monoclinic ordered Si₀.₅Ge₀.₅ (#4) by HSEsol => calculated band-gap energy 1.28 eV [observed: Si0.5Ge0.5 (alloy, amorphous): optical gap 1.43 eV (film, hydrogenated a-Si,Ge:H, about 50 at.% Ge, magnetron sputtered, Tauc plot)]
TaMoS4 (P-6m2), -3.6% biaxial strain in the (0001) plane by optB88-vdW => calculated band-gap energy 0.00 eV
cubic SrTiO3 (Pm-3m), at 4 GPa by HSE03 => calculated band-gap energy 2.98 eV [observed: SrTiO3 (Pm-3m) at ambient pressure: band gap 3.2 eV (bulk)]
Zn2SSe (Cm) by PBE => calculated band-gap energy 1.72 eV
Ga3Al3P2As4 (P3m1), +3.38% shear strain between [1-100] and [0001] by optB88-vdW => calculated band-gap energy 1.07 eV
In2GaAlS5O (Cm) by mBJ => calculated band-gap energy 1.66 eV
rhombohedral Pb₂Cd₂SnSe₅ (#160) by r2SCAN => calculated band-gap energy 0.44 eV
hexagonal InAlO₃ (#194) by GLLB-SC => calculated band-gap energy 4.66 eV
cubic Hg₃P₂ (mercury(II) phosphide) (#224) by optB86b-vdW => calculated band-gap energy 0.00 eV
hexagonal InTe (indium monotelluride) (#194) by LDA (remark: doubtful: the gap is so narrow that the bands may be crossed or inverted) => calculated band-gap energy 0.12 eV [observed: InTe (P63/mmc): band gap 1.8 eV (film, 2 layers, scanning tunnelling spectroscopy)]
cubic SiO₂ (silica) (#227), uniaxial [001] strain of +3.6%, laterally clamped by HSE06@PBE => calculated band-gap energy 7.07 eV [observed: unstrained SiO2 (phase not stated): band gap 9.0 eV (300 K)]
rhombohedral AuAg₃In (#160), +3% (0001) biaxial strain by LDA => calculated band-gap energy 0.00 eV